DFT results

r²SCAN run on cubic Na₃TeF (No. 221) finished: G = 24 GPa, elastic modulus = 57 GPa
r²SCAN run on Ta3Co2Sb2 (I4/mmm) finished: G = 25 GPa, elastic modulus = 64 GPa
r²SCAN+D4 run on orthorhombic Ra₂PO₂N₂H (No. 19) finished: G = 35 GPa, elastic modulus = 90 GPa
r²SCAN+U run on (VO)2P2O7 (Pbcn) finished: G = 66 GPa, elastic modulus = 152 GPa
r²SCAN run on CsPt2Ge2 (Fmmm) finished: G = 17 GPa, elastic modulus = 44 GPa
r²SCAN+rVV10 run on orthorhombic KSi₂As₂ (No. 71) finished: G = 16 GPa, elastic modulus = 41 GPa
r²SCAN run on cubic Sc₃Co₄Al₈ (No. 225) finished: G = 90 GPa, elastic modulus = 217 GPa
r²SCAN+rVV10 run on cubic Nd₃SbTe₃ (No. 198) finished: G = 35 GPa, elastic modulus = 88 GPa
r²SCAN+rVV10 run on monoclinic LaBi₆SbS₁₂ (No. 11) finished: G = 20 GPa, elastic modulus = 51 GPa
r²SCAN+rVV10 run on trigonal NaInSn₃Se₂S₆ (No. 164) finished: G = 20 GPa, elastic modulus = 50 GPa
r²SCAN+rVV10 run on BaPdCu (Imma) finished: G = 20 GPa, elastic modulus = 54 GPa
r²SCAN+U run on triclinic ZnNi₉O₁₀ (No. 2) finished: G = 104 GPa, elastic modulus = 267 GPa
r²SCAN run on bcc Mo finished: G = 127 GPa, elastic modulus = 330 GPa [expt.: shear modulus 119.49 GPa (298 K), Young's modulus 343 GPa (298 K, wire)]
r²SCAN+rVV10 run on Zn2PdRe2TeO14 (P-31c) finished: G = 34 GPa, elastic modulus = 85 GPa
r²SCAN+rVV10 run on trigonal KLiAgSbS₄ (No. 144) finished: G = 15 GPa, elastic modulus = 39 GPa
r²SCAN+rVV10 run on cubic HgTe (No. 205) finished: G = 15 GPa, elastic modulus = 40 GPa [expt.: HgTe (F-43m): shear modulus 14.7 GPa, Young's modulus 39.4 GPa (290 K, Hill average from single-crystal stiffnesses)]
r²SCAN+rVV10 run on hexagonal Cd₃Zn (No. 194) finished: G = 26 GPa, elastic modulus = 67 GPa
r²SCAN+rVV10 run on Ga4Sb3As (I-42m) finished: G = 37 GPa, elastic modulus = 93 GPa
r²SCAN+rVV10 run on Cs2Se2 (Pbam) finished: G = 11 GPa, elastic modulus = 26 GPa
r²SCAN run on orthorhombic Rb₆Cu₃MnTa₂Se₄S₈ (No. 70) finished: G = 10 GPa, elastic modulus = 24 GPa
r²SCAN run on TaMo5HTe8 (P-1) finished: G = 17 GPa, elastic modulus = 44 GPa
r²SCAN+rVV10 run on rhombohedral Bi₃SbS₆ (No. 166) finished: G = 21 GPa, elastic modulus = 54 GPa
r²SCAN run on CaYCu4Be3Al3 (C2) finished: G = 68 GPa, elastic modulus = 167 GPa
r²SCAN+rVV10 run on triclinic Bi₂CrV₂WO₁₄ (No. 2) finished: G = 38 GPa, elastic modulus = 97 GPa